Tl2U3O8(IO3)4 (P-1): calculated and measured properties

### Volume
| source | value | notes |
|---|---|---|
| DFT-r2SCAN | 17.21 Å³/atom | calculated |
| measured | 16.78 Å³/atom | diffraction |